## PbZrO3 (space group Amm2)
r2SCAN results
formation energy: -2.76 eV per atom

## ordered Hf0.5Zr0.5N (space group P4mm)
PET-MAD-S 1.6 (machine-learned potential) results
formation energy: -1.95 eV per atom

## Mg8SSe4Te3 (space group P3m1)
LDA results
remark: doubtful: it includes the strain energy of another functional's geometry
formation energy: -1.11 eV per atom

## PrFeS3 (space group Pm-3m)
r2SCAN results
remark: doubtful: it includes the strain energy of another functional's geometry
formation energy: -1.13 eV per atom

## ordered Sn0.1Ge0.9 (space group Cm)
r2SCAN results
remark: doubtful: it includes the strain energy of another functional's geometry
formation energy: 0.03 eV per atom

## ordered SnS1.5Se0.5 (space group P3m1)
vdW-DF-cx results
remark: doubtful: it includes the strain energy of another functional's geometry
formation energy: -0.59 eV per atom

## HfTaSi4 (space group F222)
revTPSS results
remark: doubtful: it includes the strain energy of another functional's geometry
formation energy: -0.63 eV per atom

## Na2NiBiF7 (space group Ima2)
PBE+U results
formation energy: -2.75 eV per atom

## rubidium cadmium bromide (RbCdBr3) (space group Pm-3m)
SevenNet-0 (machine-learned potential) results
formation energy: -1.32 eV per atom
measured: RbCdBr3 (Pnma): formation enthalpy = -727 kJ/mol (by solution calorimetry)

## Li4Mg8Gd (space group C2/m)
PBE+U results
formation energy: 0.00 eV per atom

## germanium carbide (GeC) (space group Cm)
WC results
formation energy: 0.76 eV per atom

## MnP-type tungsten phosphide (space group Pnma)
PBE results
formation energy: -0.38 eV per atom